Compound	Symmetry	Method	Calculated band gap [eV]	measured
Ac2MgTiS6	P21/c	HSE06	1.96	-
monoclinic zinc gallium fluoride ZnGaF5	C2/c, #15	HSEsol	6.55	-
hexagonal Mg4Zn2As2Te3	P63/mmc, #194	G0W0 with spin-orbit coupling	1.46	-
InAlO3	R-3	G0W0 with spin-orbit coupling	5.09	-
periclase (magnesia)	-	an optimally tuned hybrid	8.28	band gap 7.8 eV
Ba12MoSn4P11	P1	HSE06	0.50	-
cubic yttrium indium telluride Y4InTe3	Pm-3m, #221	r2SCAN	0.00	-
monoclinic iron palladium	C2/m, #12	r2SCAN	0.00	-
monoclinic cadmium aluminum tin nitride CdAl2SnN4	Pc, #7	HSE06	2.61	-
YBi2I3	P31m	HSE06	1.86	-
zinc-blende CuCl	F-43m	r2SCAN	0.96	band gap 3.4 eV (0 K)
tetragonal niobium(V) oxide	P4/n, #85	HSE06	3.97	Nb2O5 (U3O8 type): band gap 3.3 eV
orthorhombic zinc platinum oxide Zn4PtO6	Immm, #71	HSE06	2.77	-
tetragonal barium magnesium gallium nitride BaMg2Ga2N4	P4/m, #83	r2SCAN	2.15	-
andradite garnet Ca3Fe2Si3O12	-	r2SCAN+U+rVV10	2.86	-
rhombohedral NaSc2Ti6Mo2N11	R-3m, #166	r2SCAN	0.00	-